Calculations on VAl₂Fe in I4/mmm, #139 with DFT (PBEsol) yield a length of lattice vector a of 3.839 Å, a c-axis length of 7.218 Å, a ρ of 5.019 g/cm3 and a mean distance to the closest neighbouring atom of 2.635 Å.

Calculations on PdNi₂In in P4/mmm, #123 with v2-sregTM yield a density of states N(E) averaged over approximately EF ± 0.2 eV of 0.783 states/eV per atom, an average electron speed at the Fermi level of 2.968 10⁵ m/s, a spin polarization around the Fermi energy of -63.01 % and a highest spin moment of any atom of 0.374 μB.

Calculations on BaSi₇P₁₀ in P1, #1 (ε_biax = +1.6% in the (001) plane, all other strains zero) with DFT (r2SCAN) (remark: doubtful) yield a hole eff. mass (directional harmonic avg.) of 1.331 mₑ.

Calculations on spinel ZnTi₂O₄ (+1% (111) biaxial strain) with SOGGA yield a theoretical bandgap energy of 0.00 eV.

With vdW-DF, we obtain for PbGeAs₂ in P4̄m2, #115 (remark: doubtful: it relaxed to a cell whose proportions differ from the given one's by over 8%) a lowest q = 0 optical phonon frequency ν_opt (minus sign if imaginary) of 34.17 cm-1.

With DD-r2SCANH, we obtain for Al5As4Sb in I-4 (+1.5% uniaxial strain along [001]) a theoretical bandgap energy of 2.07 eV.

With hybrid DFT (HSE06), we obtain for pyrolusite (manganese(IV) oxide) (-0.75% (001) biaxial strain) a volume per atom of 9.0 A^3/atom. Experiment gives unstrained MnO2 (P42/mnm) a volume of 9.25 Å³/atom (diffraction).

Calculations on Hf₂RhAu₃ in P4mm, #99 with MS2 yield a density of states N(E) averaged over approximately EF ± 0.2 eV of 0.444 states/eV per atom.